[GGA-PBEsol] In1 N5 Sc4 in Immm, +1.2% uniaxial strain along [001]: volume per atom = 11.5 Å^3/atom
[GGA-PBE] MoPb2 in P6222: formation energy per atom = 0.72 eV per atom
[GGA-PBEsol] Co2 P2 Sr1 in I4/mmm, -0.8% uniaxial strain along [001] (remark: doubtful): average strain perpendicular to the loading direction = 0.259 %
[GGA-PBE] Ba2 Bi1 Nb1 O6 in P4/mmm: lowest optical phonon frequency at Γ (imaginary shown as negative) = -226.7 cm-1
[SCAN] gallium(II) selenide, isolated sheet, +1.5% biaxial strain in its plane: electron affinity = 3.96 eV
[GGA-PBEsol] SnVGe2 in P-4m2, on the lattice of SnSiGe2: net spin moment = 0.22 μB/atom
[PET-OMat-S (machine-learned potential)] Co2 Fe3 Ni1 in P4/mmm: elastic constant C44 = 111.4 GPa, isotropic Poisson ratio (VRH) = 0.359
[rev-vdW-DF2] W2SbP2 in P63/mmc, on the lattice of Cr2SbP2: density of states within about 0.2 eV of the Fermi energy = 0.482 states/eV per atom
[GGA-PBE] hcp Rb in P63/mmc: density = 1.556 g/cm3, average distance from each atom to its closest neighbor = 5.015 Å, a-axis lattice constant = 5.015 Å, unit cell dimension c = 8.373 Å, mean distance d_avg of the 12 nearest atoms from the Rb site = 5.053 Å [experiment: Rb (bcc, Im-3m): density = 1.52 g/cm³]
[GGA-PBEsol] cubic tungstic oxide, -1.6% biaxial strain in the (111) plane: strain energy Es = 7.220 meV per atom, mean biaxial stress (tension positive) = -4.886 GPa
[PET-OMAD-S+D3(BJ) (machine-learned potential)] Al2 In3 N7 Y2 in R3m: elastic constant C44 = 97.96 GPa, isotropic Poisson ratio (VRH) = 0.276, aggregate compressional wave velocity VP = 6.881 km s⁻¹, speed of sound (shear waves, polycrystal) = 3.826 km s⁻¹, θD from the mean sound velocity = 560.9 K
[MACE-MPA-0+D3(BJ) (machine-learned potential)] Ge4S7Se in P3m1, +3% biaxial strain in the (0001) plane: strain energy Es = 19.74 meV per atom, mean biaxial stress (tension positive) = 4.894 GPa
[GGA-PBEsol] Ag1 Cu1 Ni4 Sn2 in R-3m, +1.5% uniaxial strain along [0001]: average strain perpendicular to the loading direction = -0.404 %
[r²SCAN] brookite TiO2 in Pbca, +1.8% shear strain between [010] and [001]: theoretical energy band gap = 2.69 eV [experiment: unstrained TiO2 (brookite, Pbca): band gap = 3.2 eV]
[r²SCAN] Ge5 Sn3 in P3m1: density of states within about 0.2 eV of the Fermi energy = 0.123 states/eV per atom
[GGA-PBE] K1 O2 Sc1 in R-3m: volume per atom = 14.0 Å^3/atom
[WC] Pb1 Se1 Sn1 Te1 in P4/mmm, +3.6% biaxial strain in the (001) plane, other dimensions held: strain energy Es = 31.90 meV per atom, mean biaxial stress (tension positive) = 4.189 GPa
[GGA-PBEsol] Fe2 Ni3 Pt3 in P-4m2, -3% biaxial strain in the (001) plane: a-axis lattice constant = 3.566 Å, unit cell dimension c = 7.694 Å, density = 14.81 g/cm3, average distance from each atom to its closest neighbor = 2.522 Å, shortest bond length from Pt to its first coordination sphere = 2.522 Å, longest center-to-vertex distance in the Pt coordination polyhedron = 2.689 Å
[GGA-PBE] In2 Mn1 Ni4 Sc1 in R-3m: density of states within about 0.2 eV of the Fermi energy = 0.614 states/eV per atom, degree of spin polarisation around EF = -22.05 %, largest atomic spin magnetic moment = 3.607 μ_B
[PBE+D3] Au2 Pb1 S3 in Cc, +1% uniaxial strain along [010], other dimensions held: electron band mass = 0.34 m_e
[GW (G0W0@PBE)] beryllium chloride in P-3m1, +1.6% uniaxial strain along [1-100], other dimensions held: theoretical energy band gap = 8.03 eV
[CHGNet 0.3.0 (machine-learned potential)] cubic PbTiO3 in Pm-3m: volume per atom = 12.6 Å^3/atom [experiment: PbTiO3 (P4mm): volume = 12.62 Å³/atom (298 K, diffraction)]
[r²SCAN] NbTiS4, sheet: net spin moment = 0.17 μB/atom
[vdW-DF-C09] Co2Ni in P-3m1: net spin moment = 1.28 μB/atom
[GGA-PBEsol] Ge5 Si3 Sn2 in C2, -3% uniaxial strain along [100]: volume per atom = 23.4 Å^3/atom
[MACE-MPA-0+D3(BJ) (machine-learned potential)] Lu2 Nb1 O8 Ta1 in P2 (remark: without LO-TO splitting): top zone-centre optical mode = 785 cm-1
[r²SCAN] NiBr2 in P-3m1, started as C2/m (remark: doubtful: it includes the strain energy of another functional's geometry): formation energy per atom = -0.82 eV per atom [experiment: formation enthalpy = -212 kJ/mol (CdI2 type)]
[LDA+U] rhombohedral BFO in R3c, at 20 GPa: net spin moment = 0.00 μB/atom [experiment: BiFeO3 (perovskite): saturation moment per atom = 0.01 μB (in a saturating field, 5 K, weak ferromagnetism of canted antiferromagnet, epitaxial film, SQUID magnetometry)]
[GFN1-xTB (tight binding)] Si2CGe in P-4m2, +1% biaxial strain in the (001) plane: lowest optical phonon frequency at Γ (imaginary shown as negative) = 156.0 cm-1
[r2SCAN+rVV10] zirconium germanate in I-4m2: directional harmonic mean hole mass ⟨1/mh*⟩⁻¹ = 4.594 m_e, Hill shear modulus = 58.98 GPa, Young's modulus (Voigt–Reuss–Hill average) = 161.0 GPa, elastic constant C11 = 338.1 GPa, elastic constant C12 = 114.1 GPa
[PET-OMat-S (machine-learned potential)] C6 Ge1 Si5 in P31m, +1% biaxial strain in the (10-10) plane: strain energy Es = 3.466 meV per atom, mean biaxial stress (tension positive) = 5.033 GPa
[GGA-PBEsol] lithium orthothiophosphate in I-42m, +2% uniaxial strain along [110], other dimensions held: theoretical lowest direct bandgap = 2.770 eV